| crystal | space group | theory | mean atomic volume [Å3/atom] | experimental value |
|---|---|---|---|---|
| UI2F | R3m | r2SCAN+rVV10 | 30.6 | - |
| AcPtPuO6 | P-31c | DFT (r2SCAN) | 15.5 | - |
| trigonal Sn6MgSr2 | P-3m1 | DFT (r2SCAN) | 29.0 | - |
| Hf3CuO | Cmcm | DFT (r2SCAN) | 15.8 | - |
| tetragonal GaFeMg | P4/nmm | DFT (r2SCAN) | 16.0 | - |
| cubic CdKCs2F6 | Fm-3m | DFT (r2SCAN) | 20.1 | - |
| orthorhombic Ga2NiHf | Cmcm | DFT (r2SCAN) | 15.0 | Ga2NiHf (I4mm): volume = 15.16 Å³/atom (diffraction) |
| Zr3Br2Cl4 | P3m1 | r2SCAN+rVV10 | 23.1 | - |
| Nb2Pd3Cu | P4/mmm | DFT (r2SCAN) | 15.2 | - |
| orthorhombic GaPd8Nb2 | Immm | DFT (r2SCAN) | 15.6 | - |
| rhombohedral Bi3Ba8PBr4 | R-3m | r2SCAN+rVV10 | 41.1 | - |
| monoclinic AlCuLa2 | P21/m | DFT (r2SCAN) | 26.9 | - |
| trigonal Gd2H2I3Cl | P3m1 | r2SCAN+rVV10 | 25.2 | - |
| orthorhombic Mg2CuF6 | Cmce | DFT (r2SCAN) | 10.6 | - |
| Ca3ScIn4 | P4/mmm | DFT (r2SCAN) | 26.6 | - |
| monoclinic RbAgN2O6 | P21/c | DFT (r2SCAN) | 14.6 | volume = 14.74 Å³/atom (diffraction) |